First-principles data

Task: estimate the r2SCAN result for orthorhombic OsBa$_{2}$C$_{2}$ (space group Pnnm).
Answer: net spin moment 0.00 Bohr magnetons per atom

Task: estimate the r2SCAN result for Bi2UO6 (space group P-3m1).
Answer: ΔE$_{f}$ -2.21 eV per atom

Q: What does r2SCAN give for the (10$\bar{1}$0) trigonal Fe$_{6}$MoTi$_{2}$ surface (space group P$\bar{3}$m1)?
A: The E$_{surf}$ is 2.60 J m⁻².

Task: estimate the PBEsol+DMFT at 600 K with a fixed double counting, paramagnetic result for CaCu5-type Co$_{5}$La (double counting: fixed, kelvin: 600).
Answer: energy gap from paramagnetic DMFT 0.0 eV, m*/m$_{band}$ (DMFT) 2.50, DMFT-calculated electronic heat capacity coefficient per f.u. 107.1 mJ/(mol K²), maximum single-axis long-lived local moment of the paramagnetic phase from DMFT 0.90 μ_B and max. local √⟨m_z²⟩ (DMFT) 1.63 μ_B

Q: What does r2SCAN give for the (310) surface of BaCa2LaMnFeNb2O12 (space group Cc)?
A: The E$_{surf}$ is 1.05 J m⁻².

Task: estimate the r2SCAN result for cubic Sn$_{3}$Co$_{8}$Sc$_{5}$ (space group Pm$\bar{3}$m).
Answer: maximum on-site magnetic moment 1.28 μ_B, spontaneous magnetization 0.00 T, abs(P(E$_{F}$)) 0.00 % and energy of the lowest non-ferromagnetic order relative to the ferromagnetic state -47 meV per magnetic atom

Q: What does r²SCAN+U give for monoclinic NiLiO$_{2}$ (space group C2/c)?
A: The calculated direct gap E$_{g}$^dir is 0.77 eV.
In the lab, NiLiO2 (R-3m) shows a band gap of 0.4 eV (powder).

Q: What does r²SCAN+rVV10 give for monoclinic ZnAg$_{2}$Sb (space group P2/m)?
A: The average volume per atom is 19.5 Å³ per atom.